According to PET-MAD-S 1.6 (machine-learned potential), ZnGeHf2P4 in I-4 has a GH of 12.10 GPa, an isotropic Young's modulus in the Voigt–Reuss–Hill (VRH) scheme of 34.14 GPa, an elastic modulus C11 of 80.76 GPa, an elastic modulus C12 of 58.45 GPa, an elastic modulus C13 of 55.93 GPa and an elastic modulus C33 of 74.59 GPa.

At the DFT-LDA level, zincblende GaAs shows a GH of 45.92 GPa, an isotropic Young's modulus in the Voigt–Reuss–Hill (VRH) scheme of 114.0 GPa, an elastic modulus C11 of 116.2 GPa, an elastic modulus C12 of 52.03 GPa and an elastic modulus C44 of 58.37 GPa. In experiments on it, the shear modulus is 46.6 GPa, the Young's modulus is 119 GPa (single crystal), the C11 is 118.8 GPa (single crystal, 298 K, adiabatic), the C12 is 53.72 GPa (β-ZnS type, single crystal, 298 K) and the C44 is 59.44 GPa (single crystal, 300 K).